{"compound": "CdI2-type silicon disulfide", "system": "-0.5% strain applied along the [11-20] axis", "method": "rVV10", "remark": "without LO-TO splitting", "maximum zone-center phonon frequency (no LO-TO splitting) [cm^-1]": 544, "observed": "unstrained SiS2 (bulk chain structure of edge-sharing tetrahedra, Ibam): highest zone-centre phonon = 630 cm⁻¹ (Raman)"}
{"compound": "TiV2Mo", "space_group": "F-43m", "method": "DFT (PBEsol)", "B0 [GPa]": 190}